Formula	Space group	System	Theory	Remark	Highest optical phonon frequency at Γ [cm^-1]	experimental value
Mg7Se3Te4	R3m, #160	-	DFT-PBEsol	without LO-TO splitting	316	-
CaTlSeCl	R3m, #160	with the lattice vectors of CaTlSeBr	rVV10	without LO-TO splitting	207	-
Au2Al	Cmmm	-	PET-MAD-S 1.6 (machine-learned potential)	without LO-TO splitting	254	-
Si13C	I-4m2, #119	-	DFT-PBEsol	without LO-TO splitting	542	-
MgAl2HfO6	R3	-	DFT-r2SCAN	without LO-TO splitting	720	-
Lu3Zr	Pm-3m, #221	-	MACE-MPA-0 (machine-learned potential)	without LO-TO splitting	91	-
SnCl2	C2/m, #12	-	r²SCAN+rVV10	without LO-TO splitting	242	-
VSbO5	P4/nmm, #129	-	rVV10	doubtful: it relaxed to a cell whose proportions differ from the given one's by over 8%; without LO-TO splitting	929	-
L12 Pt3Ni	Pm-3m, #221	shear strain of +6.75% between the [110] and [001] directions	DFT-HSE06	without LO-TO splitting	225	-
Ca2Zn3O5	R3m, #160	-	rigid-ion Morse (force field)	without LO-TO splitting	708	-
MnIn	P6/mmm, #191	uniaxially strained by +2% along [11-20]	HSE12	without LO-TO splitting	235	-
TiNbSe4	P2/m, #10	+2% (001) biaxial strain, out-of-plane dimension fixed	HSE06+D3(BJ)	without LO-TO splitting	331	-
Rb2SeI4	I4/mmm, #139	with the lattice vectors of K2SeI4	DFT-r2SCAN	without LO-TO splitting	142	-
In2Ga2AsSb3	P-4m2	-	PET-OMAD-S (machine-learned potential)	without LO-TO splitting	212	-
HfPt4	I4/m, #87	with the lattice vectors of VPt4	DFT-r2SCAN	without LO-TO splitting	181	-
SrGeCl	R-3m	-	DFT-r2SCAN	without LO-TO splitting	222	-
wurtzite MgSe	P63mc	+2.25% uniaxial strain along [1-100], other dimensions held	PET-OMat-S+D3(BJ) (machine-learned potential)	without LO-TO splitting	286	-
MgHfN2	R-3m, #166	pressurized to 10 GPa	SevenNet-l3i5 (machine-learned potential)	without LO-TO splitting	671	-
C11b Ti2Pd	-	uniaxial ε_[100] = -2.25%, ε_⊥ = 0	PET-OMAD-S (machine-learned potential)	without LO-TO splitting	322	-
ZrTa2C	Cmmm	-	DFT-PBEsol	without LO-TO splitting	749	-
AgBO2	C2/c, #15	-	r²SCAN+D3(BJ)	without LO-TO splitting	1241	-
CaO	P6_3/mmc, #194	+1.5% (0001) biaxial strain, out-of-plane dimension fixed	DFT-PBEsol	without LO-TO splitting	508	unstrained CaO (Fm-3m): highest zone-centre phonon 295 cm⁻¹ (infrared dielectric response)
RbLi2SbBr6	R-3, #148	+0.8% equibiaxial strain in (0001)	DFT-r2SCAN	without LO-TO splitting	256	-
Cs2CaS2	Ibam, #72	with the lattice vectors of Cs2CaSe2	DFT-r2SCAN	without LO-TO splitting	281	-